Computed values

compound	space group	system	experiment	method	remark	result
tetragonal BaTiO3	-	-	-	DFT-PBE	doubtful	reciprocal of the direction-averaged inverse hole effective mass 1.253 m_0
HfZrO4	P-4m2	+0.8% uniaxial strain along [001]	-	PW91	-	computed band-gap energy 4.3 eV
ZrTiO4	P21	+3% uniaxial strain along [010], other dimensions held	-	PET-OMat-S (machine-learned potential)	-	ΔE vs. the undeformed cell 9.389 meV atom⁻¹; σ (uniaxial, tension positive) 8.677 GPa
antiperovskite Ti3AlN	-	-	-	DFT-r2SCAN	-	cell volume per atom 14 Å3/atom
Cu2FCl	P4/mmm	-	-	PET-MAD-S 1.6 (machine-learned potential)	without LO-TO splitting	top zone-centre optical mode 315 cm-1
BaCaMg4As4	P2/m	-2.4% biaxial strain in the (001) plane, other dimensions held	-	DFT-PBEsol	doubtful	⟨ε∞⟩ 9.428; long-wavelength refractive index n∞ averaged over polarisation directions 3.071
Co2RhNiP2	P-62m	+2% uniaxial strain along [0001], other dimensions held	-	DFT-PBE	doubtful	electronic DOS in a window of about ±0.4 eV centered on the Fermi energy 0.806 states/eV per atom; spin polarization ratio near the Fermi energy -51.63 %
In2WO6	P4_2/mnm	-2% biaxial strain in the (001) plane	-	HSE06+D3(BJ)-ATM	-	computed minimum direct band gap 2.925 eV
B2 YAu	-	-	-	DFT-PBEsol	-	electronic DOS in a window of about ±0.2 eV centered on the Fermi energy 0.593 states/eV per atom; mean magnitude of the group velocity on the Fermi surface 6.096 10⁵ m/s; GH 36.13 GPa; Hill Young's modulus EH 96.33 GPa; elastic stiffness constant C11 140.4 GPa; elastic stiffness constant C12 74.20 GPa
Ta2MoCN2	P-6m2	-	-	DFT-PBE	-	electronic DOS in a window of about ±0.2 eV centered on the Fermi energy 0.318 states/eV per atom
GaAl2	P-3m1	+2.4% biaxial strain in the (0001) plane, other dimensions held	-	DFT (LDA)	-	electronic DOS in a window of about ±0.2 eV centered on the Fermi energy 0.391 states/eV per atom; mean magnitude of the group velocity on the Fermi surface 13.78 10⁵ m/s; ΔE vs. the undeformed cell 8.438 meV atom⁻¹; average in-plane stress (tensile positive) 3.098 GPa
SbVSe4	-	sheet, -0.8% uniaxial strain in its plane, at right angles to a shortest lattice vector	-	DFT (LDA)	-	electronic DOS in a window of about ±0.2 eV centered on the Fermi energy 0.481 states/eV per atom; maximum spin magnetic moment on a single atom 0.000 μB; ΔE vs. the undeformed cell 0.253 meV atom⁻¹; uniaxial stress (tension positive) -0.525 N/m
RbSn3VO9	P-6c2	-	-	DFT-r2SCAN	-	total magnetic moment per atom 0.0 μB per atom
h-BN	-	+2% biaxial strain in the (0001) plane, other dimensions held	-	non-SCC DFTB+LJ (tight binding)	-	electron effective mass m* 0.61 m_0
Na2LiAlH6	Fm-3m	-	-	DFT-PBEsol	-	lowest Γ-point phonon frequency excluding acoustic modes (imaginary reported as negative) -298.2 cm-1; ⟨ε∞⟩ 3.766; long-wavelength refractive index n∞ averaged over polarisation directions 1.941; signed birefringence (nε − nω) 0.000
ScGa4AlN6	P3m1	-	-	DFT-PBE	-	electron effective mass m* 0.21 m_0
Pb2Cd3S4Se	Imm2	+0.75% biaxial strain in the (001) plane	-	DFT-PBEsol	-	maximum distance from Pb to its first-shell neighbors 2.909 angstrom; relative change in the (001) interplanar spacing -1.058 %
thiospinel CuV2S4	-	-1% biaxial strain in the (110) plane	-	DFT-PBEsol	doubtful: the average over energy may be far from the value at the Fermi level itself, and can even change the other way	electronic DOS in a window of about ±0.4 eV centered on the Fermi energy 0.823 states/eV per atom
NaAl2As2	R-3m	on the lattice of NaSn2As2	-	rev-vdW-DF2	-	⟨dNN⟩ 2.663 angstrom; average nearest-neighbor distance at the 3-coordinate Al site 2.502 angstrom
MgSnCSe	R3m	-2.4% uniaxial strain along [11-20]	-	MACE-MPA-0 (machine-learned potential)	-	lowest Γ-point phonon frequency excluding acoustic modes (imaginary reported as negative) 88.71 cm-1
CsKCl2	R-3m	at 2 GPa	-	DFT-PBEsol	-	elastic stiffness constant C33 33.71 GPa; elastic stiffness constant C44 19.57 GPa; Poisson's ratio (Hill) 0.340; polycrystalline longitudinal sound velocity 3.488 km/s; polycrystalline shear wave velocity 1.718 km/s; Debye temperature from elastic constants 180.4 K
PtPd4CoSi3	Pm	+4.5% shear strain between [001] and [010]	-	DFT-PBEsol	-	electronic DOS in a window of about ±0.2 eV centered on the Fermi energy 0.471 states/eV per atom; spin polarization ratio near the Fermi energy -40.13 %; maximum spin magnetic moment on a single atom 0.818 μB; ΔE vs. the undeformed cell 9.153 meV atom⁻¹; shear stress 4.773 GPa
HfZrTi2S8	P3m1	+3% biaxial strain in the (0001) plane	-	DFT-r2SCAN	-	computed minimum direct band gap 0.352 eV
fct FePt	-	-	net moment = 1.7 μB/atom	revTPSS	-	total magnetic moment per atom 1.6 μB per atom